Computed values

- NdGaO3 in Pnma, +1% biaxial strain in the (001) plane: DFT-PBEsol volume 12 Å³/atom [expt.: unstrained NdGaO3 (Pnma): volume = 11.44 Å³/atom (diffraction)]
- tetragonal MgGa2Se4 in P-42m: MS-B86bl calculated E_gap 1.5 eV [expt.: MgGa2Se4 (defect chalcopyrite-like, tetragonal, I-4): band gap = 2.96 eV (powder, 300 K, UV-Vis-NIR diffuse reflectance)]
- trigonal KCrOsO6 in P312: TM electronic DOS in a window of about ±0.2 eV centered on the Fermi energy 0.429 states/eV per atom, near-EF spin polarization 48.94 %, maximum site-projected spin moment 2.190 Bohr magnetons
- monoclinic Bi2Si2O7 in C2/m, +1% biaxial strain in the (001) plane, other dimensions held: MACE-MPA-0 (machine-learned potential) E_strained − E_unstrained 2.381 meV atom⁻¹, average in-plane stress (tensile positive) 2.633 GPa
- La2SnBr2 in R-3m, -2% biaxial strain in the (0001) plane: DFT (r2SCAN) calculated E_gap 0.3 eV
- monoclinic K4ThSe4 in C2/m: hybrid DFT (HSE06) enthalpy of formation -1.5 eV/atom
- Al7Sb5As2 in R3m, +1% biaxial strain in the (0001) plane: DFT-PBEsol mh* (harmonic average over directions) 0.208 m_e, E_strained − E_unstrained 1.986 meV atom⁻¹, average in-plane stress (tensile positive) 1.176 GPa
- monoclinic BaSrTi2O6 in Cm: GW (G0W0 from PBEsol) calculated E_gap 3.6 eV [expt.: BaSrTi2O6 (alloy, Pm-3m): band gap = 3.46 eV (film, optical absorption edge)]
- cubic Rh7Ag in Fm-3m, +1.2% biaxial strain in the (001) plane: hybrid DFT (HSE06) calculated E_gap 0.0 eV
- orthorhombic CoPS in Pmn2_1: mBEEF calculated direct gap Eg,dir 1.342 eV
- monoclinic Cd3ZnHg2O6 in C2/m, C2/m order with 33% unlike pairs: DFT (r2SCAN) total energy minus that of the C2/m configuration in which 67% of pairs are unlike -17.40 meV atom⁻¹
- trigonal Ga3AlPAs3 in P3m1: hybrid DFT (HSE06) calculated E_gap 1.7 eV
- orthorhombic TiNbRu4Co2 in Pmm2: SevenNet-0 (machine-learned potential) (remark: without LO-TO splitting) highest-frequency Γ mode without LO–TO splitting 201 cm-1
- rhombohedral LaY3Zn3Ga in R3m, R3m order with 25% unlike pairs: DFT (r2SCAN) calculated E_gap 0.0 eV
- epsilon-In2S3, +5.4% shear strain between [11-20] and [1-100]: DFT (r2SCAN) calculated E_gap 1.0 eV [expt.: unstrained In2S3 (beta, tetragonal, I41/amd): band gap = 2.0 eV (single crystal, optical absorption)]
- C4H9PO4Se in Pc, at 2 GPa: HSE06+D3 calculated E_gap 4.7 eV
- tetragonal ScZrBi in P4/nmm: DFT-PBEsol C33 158.1 GPa, C44 27.39 GPa, Poisson's ratio (Hill) 0.344
- antifluorite Mg2Ge in Fm-3m, -1% uniaxial strain along [001]: hybrid DFT (HSE06) volume 21 Å³/atom
- monoclinic GaAl7P2As6 in Pm: GFN1-xTB (tight binding) volume 22 Å³/atom
- monoclinic CdHgZn2Te4 in Pm, +2.4% biaxial strain in the (001) plane, other dimensions held: hybrid DFT (HSE06) calculated direct gap Eg,dir 0.976 eV, mh* (harmonic average over directions) 0.213 m_e, average in-plane stress (tensile positive) 2.182 GPa
- anticotunnite Li2O, -1.5% uniaxial strain along [001]: PET-MAD-S 1.6+D3(BJ) (machine-learned potential) E_strained − E_unstrained 0.826 meV atom⁻¹, uniaxial stress σ (positive in tension) -2.485 GPa
- tetragonal La5CoSn in P4/mmm, -3.6% biaxial strain in the (001) plane, other dimensions held: DFT (r2SCAN) optical reflectance for 589 nm light 60.27 %, real part of the complex refractive index at 589 nm 2.778, extinction coefficient κ (λ = 589 nm) 3.700, real part of the complex refractive index at 193 nm 0.963, extinction coefficient κ (λ = 193 nm) 2.149
- tetragonal GdCuOSe in P4/nmm: DFT-PBEsol volume 16 Å³/atom
- monoclinic Hf2ZrGeO8 in C2/m: MS2 (remark: doubtful: it includes the strain energy of another functional's geometry) enthalpy of formation -3.2 eV/atom